Computed values

Formula; Space group; System; Method; Remark; Mean atomic volume [Å³ per atom]; measured
Li3Lu2ScPt3Sn3; Imm2; -; PBE0-1/3+SOC; -; 17.5; -
V2AgCu; P4mm; -; PBEsol; -; 13.7; -
CaMnSn; P4/nmm; -; PBEsol; not the ground state; 23.7; volume = 25.13 Å³/atom (diffraction)
SrCuSi; P6_3/mmc; -; r²SCAN+D3(BJ)-ATM; -; 22.3; -
fluorite-type purple plague; -; -1.2% biaxial strain parallel to (001); r²SCAN-L; -; 18.0; unstrained AuAl2 (Fm-3m): volume = 18.00 Å³/atom (diffraction)
InHBr; C2/m; -; r2SCAN; -; 32.8; -
TaIrZn; Imm2; -; HSE06; -; 15.1; -
Mn4Zn3GaPb4; Amm2; -; r2SCAN; not the ground state; 20.1; -
ordered Ba0.75Sr0.25O; Pm-3m; -; r2SCAN; -; 20.4; -
MgAu5; P-62m; -; PBEsol; -; 17.0; -
Pt5Au; P4/mmm; -2.4% biaxial strain parallel to (001); optB88-vdW; -; 15.9; -
ScInS2; R3m; -; r2SCAN; -; 22.7; -
ordered Hg0.75Zn0.25Se; R3m; +2% biaxial strain parallel to (11-20); HSE06; -; 28.4; -
zinc cyanamide; I-42d; -; r2SCAN; -; 13.1; volume = 13.16 Å³/atom (293 K, diffraction)
calcite-type magnesium carbonate; -; at p = 15 GPa; optPBE-vdW; -; 8.6; MgCO3 (R-3c) at ambient pressure: volume = 9.30 Å³/atom (diffraction)
HfZrMoRh; P4mm; at 9 GPa; mBEEF; -; 16.6; -